Q: What does r2SCAN give for MnPt3 in P4/mmm (+0.8% biaxial strain in the (001) plane)?
A: The average volume per atom is 15 Å³ per atom.
When unstrained MnPt3 (Pm-3m) is measured, the volume is 14.80 Å³/atom (diffraction).

Q: What does SevenNet-0 (machine-learned potential) give for AlSe2 in Pa-3 (remark: doubtful: it includes the strain energy of another functional's geometry)?
A: The structural energy difference relative to the P1 form is 177.3 meV per atom.

Q: What does optB88-vdW give for NbO10Ta3 in Cm (under an applied pressure of 4 GPa) (remark: doubtful)?
A: The effective mass of electrons is 0.45 m_0.

Q: What does DSH give for O2Si in P6_322?
A: The calculated E_g (direct) is 10.62 eV and the median energy of optical transitions is 19.35 eV.
As measured, O2Si (P42/mnm) has an optical gap of 8.75 eV (single crystal, 290 K, optical absorption threshold).

Q: What does MS-B86bl give for Pd2Pb in P63/mmc (-2% biaxial strain in the (0001) plane) (remark: doubtful: the average over energy may be far from the value at the Fermi level itself, and can even change the other way)?
A: The D(E) averaged from about 0.2 eV below to about 0.2 eV above E_F is 0.496 states/eV per atom.

Q: What does M06-HF give for Cs2Rb2KCuSb2 in R-3m?
A: The calculated E_g is 5.3 eV.

Q: What does HISS give for SrPtH4 in Immm (+1.12% shear strain between [001] and [100])?
A: The effective mass of electrons is 0.30 m_0.

Q: What does SevenNet-l3i5 (machine-learned potential) give for In5N3As2 in I4/mmm?
A: The average volume per atom is 18 Å³ per atom.

Q: What does sX-LDA give for BCuSSe in Cc (+0.8% (100) biaxial strain)?
A: The calculated E_g (direct) is 2.362 eV and the median energy of optical transitions is 6.319 eV.

Task: estimate the PBEsol result for GeMg2O6Si in P1 (-0.75% axial strain in the [001] direction) (remark: doubtful: it relaxed to a cell whose proportions differ from the given one's by over 8%).
Answer: average volume per atom 11 Å³ per atom

Task: estimate the MS-B86bl result for GdS2Tl in R-3m.
Answer: maximum atom-resolved spin moment 6.825 μB

Q: What does rVV10 give for C20H10N2 in P-1 (under an applied pressure of 4.5 GPa) (remark: doubtful: the cell isn't fully relaxed; without LO-TO splitting)?
A: The maximum zone-center phonon frequency (no LO-TO splitting) is 3192 cm-1.

Q: What does WC give for Al5Pt3Ti in Imm2 (remark: doubtful: it includes the strain energy of another functional's geometry)?
A: The ΔE_f is -0.8 eV/atom.

Q: What does PBEsol give for CoCu3Sn4 in P4/mmm?
A: The average volume per atom is 17 Å³ per atom.

Q: What does HSE06 give for CrLiTe2 in R-3m?
A: The net spin moment is 0.8 μ_B/atom.

Q: What does r2SCAN give for HfO8Sn3 in C222 (remark: doubtful)?
A: The m_h* (harmonic average over directions) is 2.784 m_0.

Task: estimate the PBEsol result for AgPt5 in P-62m.
Answer: second-order elastic constant C33 364.4 GPa, second-order elastic constant C44 40.89 GPa, VRH Poisson's ratio 0.387, isotropic aggregate V_P 4.075 km s⁻¹, transverse acoustic velocity v_T in polycrystalline form 1.753 km s⁻¹ and Debye temperature from elastic constants 237.4 K

Q: What does GFN1-xTB (tight binding) give for Al5As3InP3 in P3m1 (-2.25% axial strain in the [11-20] direction)?
A: The total energy per atom referenced to zero strain is 2.656 meV per atom and the σ (uniaxial, tension positive) is -1.769 GPa.

Q: What does WC give for PdTaV in P4mm (under an applied pressure of 4.5 GPa)?
A: The D(E) averaged from about 0.2 eV below to about 0.2 eV above E_F is 0.905 states/eV per atom.

Q: What does r2SCAN+D3(BJ) give for SSe7Sn3Ti in P3m1 (+1.5% (0001) biaxial strain)?
A: The average volume per atom is 25 Å³ per atom.

Q: What does MACE-MPA-0 (machine-learned potential) give for ZrMnGaC in P-6m2?
A: The average volume per atom is 14 Å³ per atom.

Task: estimate the PBEsol result for AuCoNi2Pd4 in P4mm.
Answer: average volume per atom 13 Å³ per atom

Q: What does HSE06+D3 give for AlGa3SSe3 in P3m1?
A: The cell parameter a is 3.709 Å, the c-axis lattice parameter is 32.59 Å, the density ρ is 4.320 g/cm³, the mean nearest-neighbour (NN) spacing is 2.421 Å, the shortest center-to-vertex distance in the Ga coordination polyhedron is 2.365 Å and the longest Ga bond length in the first coordination shell is 2.503 Å.

Task: estimate the r2SCAN+D3(BJ) result for C12H12N2Te2 in P-1 (under an applied pressure of 2 GPa).
Answer: calculated E_g (direct) 1.403 eV

Q: What does AM05 give for B2SrTe4 in I422?
A: The calculated E_g is 0.3 eV.

Task: estimate the LDA result for HfO8Zr3 in Pmm2.
Answer: effective mass of electrons 0.77 m_0

Q: What does MACE-MPA-0 (machine-learned potential) give for CoNi2 in P-3m1?
A: The average volume per atom is 11 Å³ per atom.

Task: estimate the MACE-MPA-0 (machine-learned potential) result for Al4AsN2P in Cm.
Answer: ΔE_f -0.7 eV/atom

Q: What does AM05 give for Al5NbRh in P4/mmm?
A: The average volume per atom is 16 Å³ per atom.

Q: What does rev-vdW-DF2 give for Cl6IP in P-42_1m (under an applied pressure of 4 GPa)?
A: The calculated E_g (direct) is 2.340 eV.

Q: What does r2SCAN+D3(BJ) give for C7H5NO5 in P-1 (-1.6% biaxial strain in the (100) plane) (remark: doubtful)?
A: The effective mass of electrons is 3.34 m_0.

Task: estimate the PBEsol result for Fe5Ni2PdPt2 in P4/mmm (-2.4% (100) biaxial strain).
Answer: average volume per atom 12 Å³ per atom